Within PBE, ordered Sn0.5Ge0.5C4 (space group R3m, No. 160) is found to have a cell volume per atom of 9 A^3/atom.
LuInAl2As4 (space group P4/mmm) was studied in CHGNet 0.3.0 (machine-learned potential), where its cell volume per atom equals 22 A^3/atom.
Within PBEsol, Cs2O3Pb (space group Cmcm, No. 63) is found to have a cell volume per atom of 22 A^3/atom.
GaO4V2 (space group Fd-3m, No. 227) ((110)-plane biaxial strain: -1%) was studied in PET-MAD-S 1.6 (machine-learned potential), where its cell volume per atom equals 10 A^3/atom.
S7SeSn3Ti (space group P3m1, No. 156) was studied in rev-vdW-DF2, where its cell volume per atom equals 23 A^3/atom.
Cd2Mg2NiZn (space group F222, No. 22) (uniaxial strain ∥ [100]: -1%) was studied in vdW-DF2, where its cell volume per atom equals 19 A^3/atom.
diberyllium carbide (space group Fm-3m, No. 225) ((110)-plane biaxial strain: +0.8%) was studied in SevenNet-l3i5 (machine-learned potential), where its cell volume per atom equals 7 A^3/atom. Measurements on unstrained Be2C (Fm-3m) find a volume of 6.77 Å³/atom (diffraction).
KO6Ti2Y (space group P4/mmm, No. 123) was studied in r²SCAN, where its cell volume per atom equals 12 A^3/atom.